Hg5S2Te3 (I-4m2) by PBEsol (remark: without LO-TO splitting) => top optical phonon 226 cm-1
TiRu$_3$Al$_2$ (P4/mmm, tetragonal) by PBEsol (remark: without LO-TO splitting) => top optical phonon 344 cm-1
Ba$_2$V$_2$O$_7$ (barium pyrovanadate) (C2/m, monoclinic) by PBEsol (remark: without LO-TO splitting) => top optical phonon 896 cm-1
SrLa5In6 (Immm) by PBEsol (remark: without LO-TO splitting) => top optical phonon 143 cm-1
RaAs$_2$O$_6$ (P$\bar{3}$1m, trigonal) by PBEsol (remark: without LO-TO splitting) => top optical phonon 716 cm-1
BiGaO3 (Pmc21) by PBEsol (remark: without LO-TO splitting) => top optical phonon 665 cm-1
Sr$_2$GeAsSb (P$\bar{1}$, triclinic) by PET-OMat-S (machine-learned potential) (remark: without LO-TO splitting) => top optical phonon 248 cm-1
LaPdGeP (P4/nmm, tetragonal) by PBEsol (remark: without LO-TO splitting) => top optical phonon 385 cm-1
LaNiCu$_2$ (R3m, rhombohedral) by PET-OMat-S (machine-learned potential) (remark: without LO-TO splitting) => top optical phonon 234 cm-1
HfNb$_2$WN$_4$ (P$\bar{6}$m2, hexagonal) by PBEsol (remark: without LO-TO splitting) => top optical phonon 654 cm-1
Ga4Se3S (Pmc21) by PET-OMat-S+D3(BJ) (machine-learned potential) (remark: without LO-TO splitting) => top optical phonon 317 cm-1; vs measured: Ga4Se3S (alloy, P-6m2): highest zone-centre phonon 324.9 cm⁻¹ (300 K, Raman scattering)
HfAu$_5$Zn$_4$ (P4/mmm, tetragonal) by PBEsol (remark: without LO-TO splitting) => top optical phonon 162 cm-1